tetragonal ZrPdHg2 [P4/mmm] was studied in LDA, where its electronic DOS in a window of about ±0.2 eV centered on the Fermi energy equals 0.924 states/eV per atom.

tetragonal Hf2IrRhMn2Ga2 [P-4m2] was studied in r2SCAN, where its R at 589 nm equals 53.26 %, its optical constant n at 589 nm equals 3.549, its imaginary refractive index (589 nm) equals 3.111, its optical constant n at 193 nm equals 1.739 and its imaginary refractive index (193 nm) equals 2.375.

Within SCAN, Ca2MgSi2Se7 [P-421m] is found to have a theoretical E_g of 2.67 eV.

tetragonal RhNi4 [I4/mmm] (ε_biax = -2% in the (001) plane) was studied in PBEsol, where its theoretical E_g equals 0.00 eV.

ZrTe [P-6m2] (+2.4% uniaxial strain along [11-20]) was studied in PBEsol, where its mean atomic volume equals 23.6 Å³ per atom. Measurements on unstrained ZrTe (P-6m2) find a volume of 23.63 Å³/atom (diffraction).

tetragonal TiIr3Ga2 [P4/mmm] (at 5 GPa) was studied in SevenNet-l3i5 (machine-learned potential), where its bulk modulus K equals 246 GPa.

orthorhombic PbSn2HgTe4 [Cmmm] was studied in PBEsol, where its electronic DOS in a window of about ±0.2 eV centered on the Fermi energy equals 0.272 states/eV per atom.

Within HSE12s, rhombohedral NaUO4 [R-3m] (ε_biax = +2.4% in the (0001) plane) is found to have a mean atomic volume of 13.5 Å³ per atom. Experimentally, unstrained NaUO4 (R-3m) has a volume of 13.28 Å³/atom (diffraction).